As measured, Li2MnO3 (C2/m) has a Néel temperature of 36.5 K (roughly, by magnetisation, on a single crystal) and a Curie-Weiss temperature of -44 K (from the magnetic susceptibility, on a polycrystal). At the r2SCAN+U level, layered Li2MnO3 [C2/m] shows an AFM ordering temperature (T_N) of 23 K, a mean-field transition temperature T_MF of 37 K, a Weiss temperature θ_W of 34 K, a magnon energy bandwidth of 9.6 meV, a largest spin-wave velocity of 0.60 km/s and a velocity of the slowest spin waves of 0.21 km/s.
At the DFT (r2SCAN) level, CrTiN [P4/nmm] (remark: With all its spins parallel, the crystal lies 181 meV per spin above this order in r2SCAN, which is far less than in the model. So its spins don't follow the model, and none of these values can be relied on; may be wrong, to judge by measurements) shows an AFM ordering temperature (T_N) of 2030 K, a mean-field transition temperature T_MF of 2960 K, a Weiss temperature θ_W of -2610 K, a magnon energy bandwidth of 828 meV, a largest spin-wave velocity of 280 km/s and a velocity of the slowest spin waves of 190 km/s.